Simulation summary

| Compound | Space group | Method | Theoretical energy gap [eV] | measured |
|---|---|---|---|---|
| ScTiRu4Al4 intermetallic | Cmmm | r²SCAN | 0.00 | - |
| LiMnPd14S16 | C2 | HSE | 0.64 | - |
| cryolite-type Na3ScF6 | - | DD-r2SCANH | 13.35 | - |
| GeO2 | I-42d | HSE | 4.79 | GeO2 (rutile, P42/mnm): band gap = 4.6 eV (single crystal, spectroscopic ellipsometry) |
| TeO3 | P21/m | HSE | 2.86 | TeO3 (VF3-type rhombohedral (phase I, beta-TeO3), R-3c): band gap = 3.25 eV (powder) |
| Rb3LiMg4Te4Br4 | P-43m | HSE | 3.76 | - |
| calcium yttrium germanide CaYGe3 | P21/m | r²SCAN | 0.00 | - |
| Bi4Te5S | Cm | HSE | 0.67 | - |
| magnesium fluoride MgF2 | Pnma | HSE | 9.35 | MgF2 (P42/mnm): band gap = 12.4 eV (reflectance) |
| Zn3In2GaAs3Te3 | Pmm2 | HSE | 1.24 | - |
| ScHfPt2 intermetallic | Fm-3m | r²SCAN | 0.00 | - |
| barium tantalum oxide BaTa2O6 | Cmcm | DD-r2SCANH with spin-orbit coupling | 5.35 | BaTa2O6 (orthorhombic): band gap = 4.1 eV |